Calculated properties

Within M08-HX, CsYHgSe3 in No. 63 (under uniaxial strain of +0.75% in the [010] direction) is found to have a calculated band gap of 4.58 eV. In the lab, unstrained CsYHgSe3 (Cmcm) shows a band gap of 2.54 eV (single crystal, (001) face, single-crystal optical absorption).
Mn6GaSn in No. 123 was studied in PBEsol (remark: not the ground state; doubtful), where its E_f equals 0.07 eV atom⁻¹.
Within PBEsol, K2GeBr3Cl2I in No. 8 is found to have an average distance from the K site to its 12 nearest neighbors of 3.675 angstrom.
CrAs2 in Pnn2 (at 5 GPa) was studied in r2SCAN, where its calculated band gap equals 0.00 eV.
Within PBEsol, FePd6Ir in P4/mmm is found to have an average volume per atom of 14.2 Å3/atom.
Within PET-OMat-S (machine-learned potential), FeNi9Cu2 in P4/mmm (+2.4% uniaxial strain along [001]) is found to have an average volume per atom of 11.0 Å3/atom.
Within vdW-DF2, ScBiS3 in No. 161 (under biaxial strain of -1% in the (0001) plane) is found to have an electron effective mass of 0.76 m_e.
FeNiGa2 in No. 123 was studied in LDA, where its density of states within about 0.2 eV of the Fermi energy equals 0.532 states/eV per atom and its average electron speed at the Fermi level equals 3.331 10⁵ m/s.
Within vdW-DF3-opt2, Pb3SeTe2 in No. 164 is found to have an average volume per atom of 32.6 Å3/atom.
Within PBEsol, Na2HgSnS2Te2 in No. 42 (under uniaxial strain of +1.5% in the [001] direction) is found to have a density of states within about 0.2 eV of the Fermi energy of 0.098 states/eV per atom, an elastic strain energy of 0.482 meV/atom and a uniaxial stress (tension positive) of 0.355 GPa.
Bi5As4Te in No. 71 was studied in BEEF-vdW, where its E_f equals 0.02 eV atom⁻¹.
Sc6ZnS2 in No. 189 (ordered P-62m structure with 67% unlike-atom pairs) was studied in PBEsol, where its density of states within about 0.4 eV of the Fermi energy equals 1.081 states/eV per atom and its total energy with respect to the P-62m configuration with 0% unlike-atom pairs equals -35.19 meV/atom.